Simulation summary

With r²SCAN, we obtain for Co$_{3}$P (Pnma) a calculated electronic band gap of 0.00 eV.
With r²SCAN, we obtain for kyanite-type Al$_{2}$GeO$_{5}$ (P-1) a magnetic moment of 0.00 μ_B/atom.
With r²SCAN+U, we obtain for CuAmO2 (P63/mmc) an atomic volume of 16.8 Å3/atom.
Calculations on BiSn$_{4}$PTe$_{4}$ (Pnma) with r²SCAN yield a theoretical density of 6.30 g/cm³, a signed distance to the hull of all other phases (positive above) of 56 meV/atom and a cohesive energy of 2.94 eV per atom.
With r²SCAN+rVV10, we obtain for the (015) surface of Y3C (Immm) an E$_{surf}$ of 1.13 J/m².
Calculations on Cd$_{2}$SiO$_{4}$ (R-3) with r²SCAN0, of the electrons alone, at long wavelengths yield a RI of 1.684 and an optical anisotropy Δn of 0.035. Measurements on Cd2SiO4 (Fddd) find a size of the birefringence of 0.014 (at 589 nm).
With r²SCAN, we obtain for Cu$_{11}$Zn$_{3}$GeS$_{15}$ (Cm) an elastic shear modulus of 25 GPa and a Young's modulus (Y) of 68 GPa.
Calculations on Cu$_{2}$Be$_{7}$SnTe$_{10}$ (P-42$_{1}$m) (temperature: 300) with r²SCAN yield a phonon thermal conductivity κ$_{ph}$ in the direction where it is highest, from the Boltzmann equation with r2SCAN at 300 K of 13.04 W m-1 K-1, an average lattice thermal conductivity κ$_{L}$ at 300 K without isotope scattering (Boltzmann transport equation, r2SCAN) of 11.83 W m-1 K-1, a relative weight of four-phonon processes in the scattering of heat-conducting phonons at 300 K (r2SCAN Boltzmann transport) of 11.0 %, a κ-weighted median phonon MFP (r2SCAN, BTE, 300 K) of 61.3 nm, a lattice thermal conductivity along the a axis at 300 K from the Boltzmann transport equation with r2SCAN of 13.04 W m-1 K-1 and a b-axis κ$_{l}$ at T = 300 K obtained by solving the BTE with the r²SCAN functional of 13.04 W m-1 K-1.
With r²SCAN, we obtain for NiS (Fm-3m) an orientationally averaged coefficient of linear thermal expansion α$_{L}$ at 300 K from fully quasiharmonic r²SCAN calculations of 8.1 10⁻⁶/K, a fraction of the positive contribution to thermal expansion canceled by modes with negative Grüneisen parameters at 300 K (r2SCAN) of 13 % and a r2SCAN-estimated thermal pressure coefficient αK_T at high temperature of 1.06 MPa/K. In the lab, NiS (R3m) shows a linear thermal expansion coefficient of 14.5 10⁻⁶/K (295 K).
Calculations on MgCd$_{2}$ZnAs$_{4}$ (P2$_{1}$) (temperature: 300) with r²SCAN yield a phonon thermal conductivity κ$_{ph}$ in the direction where it is highest, from the Boltzmann equation with r2SCAN at 300 K of 1.75 W m-1 K-1, an average lattice thermal conductivity κ$_{L}$ at 300 K without isotope scattering (Boltzmann transport equation, r2SCAN) of 1.53 W m-1 K-1, a relative weight of four-phonon processes in the scattering of heat-conducting phonons at 300 K (r2SCAN Boltzmann transport) of 9.6 %, a κ-weighted median phonon MFP (r2SCAN, BTE, 300 K) of 75.2 nm, a lattice thermal conductivity along the a axis at 300 K from the Boltzmann transport equation with r2SCAN of 1.34 W m-1 K-1 and a b-axis κ$_{l}$ at T = 300 K obtained by solving the BTE with the r²SCAN functional of 1.52 W m-1 K-1.
With r²SCAN, we obtain for Ca$_{2}$Zn$_{17}$ (R-3m) a magnetic moment of 0.00 μ_B/atom.
Calculations on K$_{2}$LiAsO$_{4}$ (C2/m) (temperature: 300) with Boltzmann equation in PET-MAD, on a structure that the potential relaxed and DFT didn't yield a MLIP-BTE ⟨κ$_{lat}$⟩ at 300 K of 1.33 W m-1 K-1, a lattice thermal conductivity along the most conductive direction at 300 K from the Boltzmann transport equation with a machine-learned potential of 1.60 W m-1 K-1, a κ$_{L}$ along the lowest-κ direction at 300 K (MLIP, BTE) of 1.02 W m-1 K-1, a ratio of largest to smallest principal lattice thermal conductivity at 300 K from the phonon Boltzmann equation with a machine-learnt potential of 1.56, a MLIP-BTE average κ$_{lat}$ at 300 K with no isotope scattering of 1.33 W m-1 K-1 and a mean ratio of phonon linewidth to phonon frequency at 300 K from the Boltzmann equation with MLIP force constants of 5.10 %.
With r²SCAN, we obtain for Ni2Al3Si (P-4m2) a width of the hyperbolic energy window of 0.00 eV, a CIELAB chroma C*$_{ab}$ of 26, a L* of 67, a CIELAB red–green component of 26, a CIE b* of 0.0 and a smallest eigenvalue of the plasma frequency tensor of 6.22 eV.
Calculations on Li3PtGe3 (P-4m2) with PBEsol yield an elastic shear modulus of 33 GPa and a Young's modulus (Y) of 86 GPa.
Calculations on a (101)-oriented FeNbO$_{4}$ surface (P2$_{1}$2$_{1}$2) with r²SCAN+U yield an E$_{surf}$ of 0.87 J/m².
With r²SCAN, we obtain for the (130) surface of TlBaPrSc2Se2S4 (Cc) an E$_{surf}$ of 0.53 J/m².
With r²SCAN, we obtain for MgB$_{2}$ (Cmmm) a bulk modulus K of 139 GPa. Measurements on MgB2 (P6/mmm) find a bulk modulus of 147.2 GPa.
Calculations on SrCaF (P4/nmm) with r²SCAN yield an optical transmission window width above the lowest-energy plasmon of 0.68 eV, a CIELAB chroma C*$_{ab}$ of 14, a L* of 79, a CIELAB red–green component of -1, a CIE b* of 14 and a smallest eigenvalue of the plasma frequency tensor of 0.63 eV.
Calculations on Rb2BaSnTe4 (P21/c) with r²SCAN+rVV10 yield a magnetic moment of 0.00 μ_B/atom.
With r²SCAN+rVV10, we obtain for Hg$_{2}$In$_{4}$O$_{2}$S$_{5}$Cl$_{2}$ (Pm) a heat of formation of -0.98 eV per atom.
Calculations on cubic K$_{3}$Sb (Fm-3m) (temperature: 600, bands: hse06, doping: 21) with Boltzmann transport at a constant relaxation time (r²SCAN's bands fitted to HSE06's, with spin-orbit coupling) yield a maximum p-type power factor at 600 K (τ = 10 fs) of 25.9 μW/(cm K²), a p-type PF_max (best axis, 600 K, τ = 10 fs) of 25.9 μW/(cm K²) and a p-type power factor anisotropy at 600 K (best-axis peak over worst-axis value at the same doping) of 1.0.
With ensemble Monte Carlo (on r²SCAN's valleys corrected by HSE06), we obtain for MgCdTe$_{2}$ (I-42d) (bands: hse06, direction: fastest, kelvin: 300, field: 100, length: 50) a transient electron drift velocity averaged over the initial 50 nm at 100 kV/cm of 2.91 10⁷ cm/s and an electron drift mobility in the field direction from Monte Carlo simulation of 610 cm2/V·s.
With HSE06, we obtain for delafossite YCuO$_{2}$ (R-3m) a calculated minimum direct energy gap of 4.01 eV and a calculated band gap with SOC of 3.90 eV. In experiments on YCuO2 (phase not stated), the optical gap is 3.5 eV.
With r²SCAN+rVV10, we obtain for BaSrErSbO6 (Cm) (remark: 4f moments left out) a magnetic moment of 0.00 μ_B/atom.